CSi11 in #146 was studied in DFT (r2SCAN), where its formation energy equals 0.10 eV per atom.

Within MACE-MPA-0 (machine-learned potential), rhombohedral lanthanum aluminium oxide (at 3 GPa) is found to have a volume of 11.0 Å³ per atom. Experiment gives LaAlO3 (R-3c) at ambient pressure a volume of 10.85 Å³/atom (diffraction).

Within LDA (VWN), diplatinum silicide (Pt2Si) in #189 (+2.4% uniaxial deformation along [0001]) is found to have a density of states within about 0.2 eV of the Fermi level of 0.215 states/eV per atom.

Within DFT (PBEsol), HfTiAl3C4 in #187 is found to have a density of states within about 0.4 eV of the Fermi level of 0.135 states/eV per atom.

Within DFT (PBEsol), rock-salt caesium fluoride is found to have a mean electronic relative permittivity of 2.425, a long-wavelength refractive index (mean over directions) of 1.557 and a birefringence (extraordinary less ordinary index) of 0.000. Measurements on CsF (Fm-3m) find an electronic permittivity of 2.2 and a refractive index of 1.48 (emission peak 390 nm).

Within DFT (PBE), CuNi7 in #225 is found to have a volume of 11.0 Å³ per atom.

Within DFT (PBEsol), CsCl-type ruthenium monosilicide is found to have a transverse speed of sound in a polycrystal of 3.723 km/s and an elastic Debye temperature of 536.7 K.

TiWCN in #8 was studied in SCAN, where its density of states within about 0.4 eV of the Fermi level equals 0.376 states/eV per atom.

Within PET-OMat-S (machine-learned potential), EuGeN2 in #156 is found to have a bulk modulus of 83 GPa.

Within GLLB-SC, AlInO3 in R3c is found to have a calculated smallest direct gap of 4.383 eV.

zinc-blende ZnO (+3% uniaxial deformation along [111]) was studied in RPBE, where its energy relative to the unstrained cell equals 6.173 meV/atom and its uniaxial stress, positive in tension equals 4.838 GPa.

stannite CZGeSe ((001) in-plane biaxial strain of +1.5%) was studied in PET-OMAD-S (machine-learned potential), where its energy relative to the unstrained cell equals 2.045 meV/atom and its mean in-plane stress, positive in tension equals 1.037 GPa.